At the WC level, ZrTiSi2O8 [I-4m2] (remark: doubtful: it includes the strain energy of another functional's geometry) shows a formation energy of -3.12 eV/atom. At the PET-OMAD-S (machine-learned potential) level, CuAl [P4/mmm] (+2% (110) biaxial strain) (remark: doubtful: it relaxed to a cell whose proportions differ from the given one's by over 8%) shows a volume of 13.3 Å³/atom. In the lab, unstrained CuAl (C2/m) shows a volume of 14.03 Å³/atom (diffraction). At the PET-OMat-S (machine-learned potential) level, NiCoGeSi [P21] (+1% (001) biaxial strain) shows an energy relative to the unstrained cell of 1.667 meV/atom and a mean in-plane stress, positive in tension of 2.223 GPa. At the PBE level, W2TaN3 [P-3m1] (at a pressure of 9 GPa) shows a calculated band gap of 0.00 eV. According to PBEsol, HgCdS2 [P-4m2] has a shear modulus (Hill average) of 16.50 GPa, a Young's modulus (Hill average) of 45.39 GPa, an elastic constant C11 of 89.40 GPa, an elastic constant C12 of 38.83 GPa, an elastic constant C13 of 54.76 GPa and an elastic constant C33 of 72.02 GPa. At the optB88-vdW level, HfMoN2 [P-6m2] shows a volume of 12.8 Å³/atom. According to SevenNet-l3i5 (machine-learned potential), Ag2Sr [Imma] ((001)-plane biaxial strain: +3%, cell clamped out of plane) has an energy relative to the unstrained cell of 11.47 meV/atom and a mean in-plane stress, positive in tension of 2.084 GPa. According to PBEsol, Li3Fe3Se4 [Cm] (-3% (001) biaxial strain) has a longest distance from Fe to its first shell of neighbours of 2.409 Å and a strain normal to the (001) plane of 4.431 %. At the PET-OMAD-S (machine-learned potential) level, Rb2Sn2H5Br [P4/mmm] (at 1 GPa) shows a volume of 19.9 Å³/atom. According to rSCAN, TaNbB2 [Cc] has a density of states within about 0.4 eV of the Fermi level of 0.206 states/eV per atom. According to LDA, TlCuO2 [P63/mmc] has a volume of 14.7 Å³/atom. According to PET-MAD-S 1.6 (machine-learned potential), ScIn4AlN6 [Cm] has a shear modulus (Hill average) of 61.33 GPa and a Young's modulus (Hill average) of 161.2 GPa. According to PBEsol, ScAl5N6 [C2/m] (+2% uniaxial strain along [010]) has a static dielectric constant of 25.8. At the PBE level, Mo4ZrHf [F-43m] (at a pressure of 5 GPa) shows a density of states within about 0.2 eV of the Fermi level of 0.545 states/eV per atom. At the PET-MAD-S 1.6 (machine-learned potential) level, NbAg3S4 [P-43m] shows a bulk modulus of 22 GPa. At the SevenNet-0 (machine-learned potential) level, Ag3Ca3SbPAs [P-6] (+0.5% (0001) biaxial strain) shows an energy relative to the unstrained cell of 0.244 meV/atom and a mean in-plane stress, positive in tension of 0.347 GPa. At the LDA level, ZrN [P63/mmc] (uniaxial [11-20] strain of +1.5%) shows a mean transverse strain of -0.328 %. According to HSE06@PBE, CdZnCl4 [I-4] has a calculated band gap of 5.04 eV. According to PET-OMat-S (machine-learned potential), Cd2BeTe3 [P3m1] has a formation energy of -0.35 eV/atom. At the PBE level, monoclinic BiBaO3 [C2/m] (uniaxial [010] strain of +0.5%) shows a volume of 17.1 Å³/atom. As measured, unstrained BiBaO3 (C2/m) has a volume of 16.42 Å³/atom (diffraction). According to rigid-ion Morse (force field), tetragonal perovskite TiBaO3 (-4.5% strain along the [001] axis, no transverse cell relaxation) (remark: doubtful) has an energy relative to the unstrained cell of 21.34 meV/atom and a uniaxial stress, positive in tension of -12.79 GPa. According to PET-OMat-S (machine-learned potential), Cu4AgCo [Cm] has a volume of 12.7 Å³/atom. According to PBE, GeSiO4 [Cmmm] (-1% (100) biaxial strain) has a static dielectric constant of 12.7. At the PBE level, TiPb2SiO6 [P4/mmm] shows a density of 8.464 g/cm³, a mean distance to the nearest neighbour of 2.040 Å, a lattice constant a of 5.401 Å, a lattice constant c of 3.943 Å and a mean distance from the Pb site to its 12 nearest neighbours of 2.731 Å.